Ag3AsO4 (trisilver arsenate) (R3c, #161), -0.5% uniaxial strain along [11-20] / DFT-HSE06 / computed minimum vertical band gap 1.418 eV; vs measured: Ag3AsO4 (P-43n): optical gap = 1.55 eV (from a Tauc plot for direct transitions, at an unstated temperature, by diffuse reflectance, on a powder)
InAl3As2P2 (P3m1, #156) / PET-MAD-S 1.6 (machine-learned potential) / mean atomic volume 23.0 Å³ per atom
Mn2Co3PtNi2 (Pmm2, #25) / OFR2 / magnetic moment 1.70 μB/atom
SrZnGa2 (Cmcm, #63) / DFT-PBEsol / mean atomic volume 20.7 Å³ per atom
Cu2ZnGeS4 (CZGeS) (Ama2, #40), +1.5% biaxial strain in the (100) plane, other dimensions held / DFT-r2SCAN / electronic density of states near the Fermi level (within about 0.4 eV) 0.309 states/eV per atom / E_strain 3.727 meV atom⁻¹ / direction-averaged in-plane stress σ_ip (positive for tension) 2.170 GPa
Ga2Al2AsSb3 (C2, #5) / DFT-PBEsol / aggregate compressional wave velocity V_P 4.547 km s⁻¹ / polycrystalline transverse sound velocity 2.584 km s⁻¹ / Debye temperature derived from elastic moduli 284.0 K
Rn (P63/mmc, #194) / HSE06+D3 / computed minimum vertical band gap 6.065 eV / VRH shear modulus G 0.99 GPa / Young's modulus E in the Hill approximation 2.50 GPa / ΔE vs. FCC -0.27 meV atom⁻¹ / Hill-averaged Poisson ratio 0.262
BiTe (bismuth monotelluride) (Fm-3m, #225) / BEEF-vdW (remark: doubtful) / avg. Fermi velocity v_F 10.87 10⁵ m/s
Cu2CdSnSeTe3 (Cm, #8), -2% uniaxial strain along [100] / DFT-r2SCAN / mean atomic volume 28.5 Å³ per atom
SrCrS2 (P4/nmm, #129) / DFT-PBEsol / mean atomic volume 21.5 Å³ per atom
Sr4PbSeI2 (P2/m, #10) / DFT-r2SCAN / crystallographic density D_x 4.759 g/cm3 / mean nearest-neighbour (NN) spacing 3.284 Å / a-axis lattice constant 8.155 Å / unit cell dimension b 4.799 Å / lattice parameter c 8.409 Å / interaxial angle β in the conventional cell 109.3 °
Zr4C3P (R-3m, #166) / DFT-r2SCAN / electronic density of states near the Fermi level (within about 0.2 eV) 0.151 states/eV per atom / VRH shear modulus G 146.8 GPa / Young's modulus E in the Hill approximation 354.1 GPa / elastic stiffness coefficient c11 388.1 GPa / elastic stiffness coefficient c12 102.6 GPa / elastic stiffness coefficient c13 112.8 GPa